Task: estimate the PBEsol result for monoclinic Zn2As2O7 (C2/m) (external pressure of 15 GPa).
Answer: mean atomic volume 10.6 Å³ per atom
Experimentally, Zn2As2O7 (C2/c) at ambient pressure has a volume of 12.13 Å³/atom (240 K, diffraction).

Task: estimate the LDA result for tetragonal CuRh2Si2 (P4/mbm).
Answer: mean atomic volume 12.8 Å³ per atom

Q: What does PET-OMAD-S (machine-learned potential) give for rhombohedral KGeH3 (R3m)?
A: The mean atomic volume is 16.7 Å³ per atom.

Task: estimate the WC result for half-Heusler SnPtZr.
Answer: mean atomic volume 21.2 Å³ per atom

Task: estimate the r²SCAN result for CaZnGeS4 (I-4).
Answer: mean atomic volume 22.3 Å³ per atom

Q: What does PET-OMAD-S+D3(BJ) (machine-learned potential) give for rhombohedral InS (R-3m) (-3% biaxial strain parallel to (0001))?
A: The mean atomic volume is 23.6 Å³ per atom.
Experimentally, unstrained InS (Pnnm) has a volume of 23.29 Å³/atom (diffraction).

Q: What does PET-MAD-S 1.6 (machine-learned potential) give for tetragonal InAgAt4 (I-4)?
A: The mean atomic volume is 42.5 Å³ per atom.

Task: estimate the r²SCAN result for Ca4S3Se (P4/mmm) (at 0.5 GPa).
Answer: mean atomic volume 23.7 Å³ per atom

Task: estimate the SevenNet-0+D3(BJ) (machine-learned potential) result for triclinic Bi3SbS4Br4 (P1) (+2.4% biaxial strain parallel to (100)).
Answer: mean atomic volume 27.5 Å³ per atom

Q: What does HSE06 give for tetragonal YSbSe (I4/mmm)?
A: The mean atomic volume is 25.2 Å³ per atom.

Q: What does r²SCAN+rVV10 give for tetragonal PbHgCu2S4 (I-42m)?
A: The mean atomic volume is 21.9 Å³ per atom.

Q: What does MS-PBEl give for tetragonal BiKFr2H2F4 (I4/mmm)?
A: The mean atomic volume is 24.1 Å³ per atom.

Task: estimate the MS0 result for BAl3N2P2 (P3m1).
Answer: mean atomic volume 14.3 Å³ per atom

Task: estimate the OFR2 result for hexagonal TlBaS6I (P-6m2).
Answer: mean atomic volume 30.7 Å³ per atom

Task: estimate the r²SCAN result for tetragonal Au2FeSb (I4/mmm) (remark: not the ground state).
Answer: mean atomic volume 18.2 Å³ per atom

Q: What does vdW-DF3-opt1 give for NiAgSn (I4/mmm)?
A: The mean atomic volume is 17.2 Å³ per atom.

Task: estimate the r²SCAN+rVV10+SOC result for monoclinic MgSbO2F (P21/m).
Answer: mean atomic volume 13.1 Å³ per atom

Task: estimate the r²SCAN result for hexagonal AlMoB4 (P6/mmm) (uniaxially strained by -1.6% along [1-100]).
Answer: mean atomic volume 8.5 Å³ per atom

Q: What does PET-MAD-S 1.6 (machine-learned potential) give for cubic TaGaBa2O6 (Fm-3m)?
A: The mean atomic volume is 13.1 Å³ per atom.

Q: What does r²SCAN+D3(BJ) give for HfZrSe2Te2 (Pm)?
A: The mean atomic volume is 28.1 Å³ per atom.

Task: estimate the r²SCAN result for orthorhombic RuTi2Si2 (Immm) (-0.8% biaxial strain parallel to (001)).
Answer: mean atomic volume 14.5 Å³ per atom

Q: What does OFR2 give for monoclinic Sc2Te2Se (Cc)?
A: The mean atomic volume is 27.6 Å³ per atom.

Task: estimate the vdW-DF2 result for rhombohedral ScSb3SeTe5 (R3m).
Answer: mean atomic volume 35.5 Å³ per atom

Task: estimate the PET-OMAD-S (machine-learned potential) result for orthorhombic Pb3CdS2Se2 (Pmm2).
Answer: mean atomic volume 25.5 Å³ per atom

Q: What does r²SCAN give for tetragonal InRh4HfMg2 (P4/mmm)?
A: The mean atomic volume is 15.7 Å³ per atom.

Task: estimate the PET-MAD-S 1.6 (machine-learned potential) result for tetragonal Al2InN3 (I-4m2) (uniaxially strained by +1.5% along [110]).
Answer: mean atomic volume 12.0 Å³ per atom

Task: estimate the r²SCAN result for cubic GaN.
Answer: mean atomic volume 11.4 Å³ per atom
When GaN (P63mc) is measured, the volume is 11.52 Å³/atom (diffraction).

Task: estimate the PET-OMAD-S+D3(BJ) (machine-learned potential) result for 4H-SiC (P63mc) (uniaxially strained by +2.4% along [11-20]).
Answer: mean atomic volume 10.3 Å³ per atom
Experiment gives unstrained SiC (R3m) a volume of 10.34 Å³/atom (diffraction).

Q: What does LDA give for tetragonal InBSb2 (P-4m2) (uniaxially strained by +0.8% along [001])?
A: The mean atomic volume is 24.5 Å³ per atom.

Q: What does MACE-MPA-0 (machine-learned potential) give for LaAlTa2O8 (Imm2)?
A: The mean atomic volume is 13.4 Å³ per atom.

Q: What does PBEsol give for orthorhombic GaAl2SrGe (Imm2)?
A: The mean atomic volume is 21.5 Å³ per atom.

Q: What does HSE06 give for triclinic BaSbO3 (P-1)?
A: The mean atomic volume is 15.2 Å³ per atom.